[r2SCAN+rVV10] triclinic C17H18O in P-1, #2: volume per atom = 8.6 Å³ per atom
[r2SCAN+U shifted to the HSE06 gap] ZnMnGe2O6 in P21/c: E_onset (direct absorption, α = 1/μm) = 3.67 eV, theoretical energy difference ΔE (absorption onset minus band gap) = 0.93 eV, E_onset (direct absorption, α = 10/μm) = 5.08 eV, 589 nm absorption coefficient due to k-conserving transitions = 0.00 per μm, ideal PCE at 0.5 μm absorber thickness (direct transitions only) = 1.4 %
[HSE06] monoclinic Rb2NpSnSe4 in P2/m, #10: theoretical direct band gap = 1.04 eV
[r2SCAN] orthorhombic Y6CoZn5 in Immm, #71 (remark: metallic, and in good metals electrons carry most of the heat): B/G = 1.69, longitudinal sound velocity vL = 4.52 km s⁻¹, shear-wave speed cs = 2.60 km s⁻¹, average sound velocity = 2.88 km s⁻¹, Debye temperature (ΘD) = 306 K, minimum lattice thermal conductivity = 0.69 W/m-K
[HSE06] K3Tl2CaO6 in C2/m: maximum magnitude of the atomic-sphere moment μ(O) = 0.26 μB
[r2SCAN] rhombohedral FeCoIr3 in R3m, #160: DOS at EF = 0.95 per eV per atom
[r2SCAN] orthorhombic NaGaO2 in Pbca, #61: hull distance = 8 meV/atom, energy of cohesion = 4.45 eV atom⁻¹, density = 4.00 g/cm^3; vs observed: NaGaO2 (β-NaFeO2 type, Pna21): density = 3.91 g/cm³
[r2SCAN] tetragonal Ba2In2O5 in I-42m, #121: theoretical band-gap energy = 2.03 eV; vs observed: Ba2In2O5 (Ima2): optical gap = 2.94 eV (at an unstated temperature, by diffuse reflectance spectroscopy, on a polycrystal)
[r2SCAN] pachnolite (NaCaAlF6·H2O): size of the Al NMR quadrupolar coupling CQ = 1.45 MHz, max. NQR freq. (Al) = 0.398 MHz, zz component of the O electric-field-gradient tensor in its principal axis system = -13.2 ×10²¹ V/m², η of the EFG at O = 0.84, size of the O NMR quadrupolar coupling CQ = 8.19 MHz, max. NQR freq. (O) = 2.22 MHz
[r2SCAN+rVV10] monoclinic InTeBr in P2_1/c, #14: CBM effective mass = 0.63 mₑ
[r2SCAN] tetragonal Li4MgPt2Zn in P-4m2, #115: absorption cross section per unit volume of a small sphere in water from 400 to 700 nm = 25 μm²/μm³, absorption cross section per unit volume of a small sphere in water from 700 to 1350 nm = 3.4 μm²/μm³
[HSE06] Eu3US6 in R-3: theoretical single-spin-channel band gap = 3.49 eV
[r2SCAN+U] trigonal Sr3MnSi2O8 in P-3m1, #164: separation of the two highest valence bands in the VBM spin channel = 0.06 eV
[r2SCAN+rVV10] rhombohedral Ca4Te3 in R-3m, #166: average Bader charge of Ca = 1.14 e, average Bader charge of Te = -1.52 e
[HSE06] Cu3Zn3(AsO4)4 in P21/c: theoretical band-gap energy = 3.89 eV
[r2SCAN] hexagonal Ca3PdSn3Ge2 in P-62m, #189: theoretical band-gap energy = 0.00 eV
[r2SCAN] tetragonal Hf2TiAgN in P4/mmm, #123: abs(m_spin) on Ti (SOC) = 0.41 μB
[r2SCAN+U+rVV10] Rb3Mn2Cl7 in I4/mmm: mean Mn spin moment together with the spin it induces in its surroundings = 5 μB
[r2SCAN+rVV10] monoclinic C16H14S4 in P2_1/c, #14: C–H nearest-neighbor distance = 1.08 Å, closest C–C contact distance = 1.39 Å, C–S nearest-neighbor distance = 1.65 Å
[r2SCAN] low quartz (SiO2): single-crystal elastic constant C11 = 86.4 GPa, single-crystal elastic constant C12 = 8.5 GPa, single-crystal elastic constant C13 = 12.0 GPa, single-crystal elastic constant C33 = 106 GPa, single-crystal elastic constant C44 = 59.0 GPa, single-crystal elastic constant C14 = 18.2 GPa; vs observed: C11 = 86.74 GPa (quartz, single crystal, 298 K), C12 = 7 GPa (α quartz, single crystal), C13 = 11.91 GPa (quartz, trigonal, single crystal, 298 K), C33 = 107 GPa (quartz, single crystal, adiabatic), C44 = 57.8 GPa (α (trigonal), single crystal, 298 K)
[r2SCAN shifted to the HSE06 gap] rhombohedral Sr2Ti7O16 in R-3, #148: refractive index extrapolated to infinite wavelength = 2.34, clamped-ion dielectric permittivity ε(∞) = 5.47, real refractive index (589 nm) = 2.43, birefringence Δn at long wavelengths = 0.094, optical anisotropy Δn (589 nm) = 0.108, Abbe no. = 20
[r2SCAN+rVV10] monoclinic Rb3KNp2Te6 in C2/m, #12: net spin moment = 0.00 μB/atom
[r2SCAN+rVV10] tetragonal RbLi2TeCl in I4mm, #107: CBM effective mass = 0.46 mₑ
[r2SCAN] orthorhombic Fe2Pd6Cu in Fmmm, #69: Fe–Pd nearest-neighbor distance = 2.55 Å, Pd–Cu nearest-neighbor distance = 2.60 Å
[r2SCAN+rVV10] cubic Ca4Sb3 in I-43d, #220: absorption cross section per unit volume of a small sphere in water from 400 to 700 nm = 7.8 μm²/μm³, absorption cross section per unit volume of a small sphere in water from 700 to 1350 nm = 12 μm²/μm³
[r2SCAN+rVV10] monoclinic NaHgAlCl6 in C2, #5: size of the Al NMR quadrupolar coupling CQ = 7.16 MHz, max. NQR freq. (Al) = 2.05 MHz
[r2SCAN+rVV10] monoclinic Ca2PtSb in P2_1/m, #11: ħω_p = 2.73 eV, RMS Fermi velocity = 3.44 ×10⁵ m/s, ρ·λ = 24.6 ×10⁻¹⁶ Ω m², smallest principal plasma frequency = 1.36 eV, max. plasma freq. = 3.83 eV, product of resistivity and electron mean free path along the most favourable axis = 13.7 ×10⁻¹⁶ Ω m²
[r2SCAN] Hf6PtAs2 in P-62m: volume per atom = 19.4 Å³ per atom
[r2SCAN] monoclinic MgRh3O6 in P2/m, #10: magnetic polarization J = 0.041 T, Fermi-level spin polarization = -79 %
[r2SCAN] orthorhombic IrPdZn6 in Pmm2, #25: Im ε_inter at ħω = 0.5 eV = 55, Im ε_inter at ħω = 0.75 eV = 46, Im ε_inter at ħω = 1 eV = 33, Im ε_inter at ħω = 1.25 eV = 25, Im ε_inter at ħω = 1.5 eV = 23, Im ε_inter at ħω = 2 eV = 16
[r2SCAN+rVV10 shifted to the HSE06 gap] trigonal Ba2PF in P3m1, #156: ordinary refractive index at 589 nm = 3.07, real part of the refractive index for E ∥ c at 589 nm = 2.92
[r2SCAN] monoclinic Tl2Ag2CdF6 in C2/m, #12: enthalpy of formation = -1.75 eV atom⁻¹